Computed values

HSE06, on the structure from r2SCAN+U gives La$_{2}$NiTiO$_{6}$ (space group P$\bar{1}$) an electronic dielectric constant of 4.93.
r2SCAN+rVV10 predicts that K$_{2}$MoO$_{2}$F$_{4}$ (space group Cm) has a crystal density of 3.59 g/cm³, a decomposition energy ΔE$_{d}$ (compound minus competing phases) of -64 meV/atom and a cohesive energy per atom of 4.72 eV per atom. In the lab, K2MoO2F4 (tetragonal) shows a density of 2.78 g/cm³ (from lattice constants, electron diffraction).
HSE06 predicts that chalcopyrite zinc tin phosphide has an average volume per atom of 22.8 A^3/atom.
PBEsol, with the gap widened to HSE06's predicts that wurtzite boron arsenide (space group P6$_{3}$mc) (carriers: holes) has an electronic dielectric constant with a scissor shift to the HSE06 band gap of 8.9 and a static relative permittivity ε$_{r}$ with the bandgap opened to match HSE06 of 9.0.
HSE06 gives Mg$_{2}$TaN$_{3}$ (space group C2/m) a calculated bandgap energy of 2.15 eV.
r2SCAN predicts that full-Heusler Fe$_{2}$TaGa has an average volume per atom of 13.3 A^3/atom.
anisotropic Eliashberg theory in r2SCAN gives Sc$_{3}$O$_{2}$S$_{2}$ (space group P$\bar{6}$m2) a r2SCAN superconducting critical temperature from the anisotropic Eliashberg equations with any spin–orbit coupling (SOC) correction applied of 0.8 K.
HSE06 gives 2H-CuScO2 (space group P63/mmc) a calculated minimum direct band gap of 3.75 eV. In the lab, CuScO2 (3-layer polytype, R-3m) shows an optical gap of 3.88 eV (powder, UV-vis absorption spectra).
HSE06 gives Ga$_{3}$Al$_{6}$Sb$_{5}$As$_{4}$ (space group Imm2) a calculated bandgap energy of 1.08 eV.
G₀W₀@r2SCAN predicts that GeSb$_{2}$ (space group P$\bar{3}$m1) has an inelastic lifetime τ of 2 eV electrons in the G0W0 approximation of 16.3 fs, an inelastic mean free path of electrons at 2 eV from one-shot GW of 16.6 nm, an inelastic mean free path of electrons at 5 eV from one-shot GW of 2.8 nm, a G0W0 quasiparticle lifetime of holes 2 eV below the Fermi level of 6.8 fs and a G0W0 hole inelastic mean free path at 2 eV of 6.7 nm.
r2SCAN gives K$_{2}$MgS$_{2}$ (space group Ibam) (temperature: 300) a κ$_{L}$ along the highest-κ direction at room temperature (r2SCAN, BTE) of 2.25 W/m-K, an isotropic average of the lattice thermal conductivity tensor at room temperature without isotopic disorder (phonon Boltzmann equation, r2SCAN meta-GGA) of 1.63 W/m-K, a four-phonon scattering fraction for heat-carrying modes at room temperature from the Boltzmann transport equation with r2SCAN of 13.5 %, a phonon mean-free-path at a normalised accumulated thermal conductivity of 0.5 at room temperature (Peierls–Boltzmann equation, r²SCAN) of 8.0 nm, a r2SCAN phonon thermal conductivity in the a direction at room temperature from Boltzmann transport theory of 1.44 W/m-K and a lattice contribution to the thermal conductivity along b at room temperature (Boltzmann transport, r2SCAN meta-GGA) of 1.16 W/m-K.
r2SCANh predicts that LuAu2ScSe2S2 (space group Pmc21) (remark: without LO-TO splitting) has a highest phonon wavenumber at q = 0 (without LO–TO splitting) of 362 1/cm.
optB86b-vdW predicts that (SF3)(BF4) (space group R3) has a crystal density of 1.93 g/cm³ and a decomposition energy ΔE$_{d}$ (compound minus competing phases) of 33 meV/atom.
r2SCAN+D4 gives tetragonal silver iodide a magnetic moment of 0.00 μB/atom.
r2SCAN gives KHf$_{2}$Ni$_{2}$Bi$_{2}$Sb (space group P3m1) a calculated minimum direct band gap of 0.53 eV.
r2SCAN predicts that SrCd$_{2}$Sb$_{2}$ (space group Pnma) has a crystal density of 6.02 g/cm³, a decomposition energy ΔE$_{d}$ (compound minus competing phases) of 87 meV/atom and a cohesive energy per atom of 2.37 eV per atom.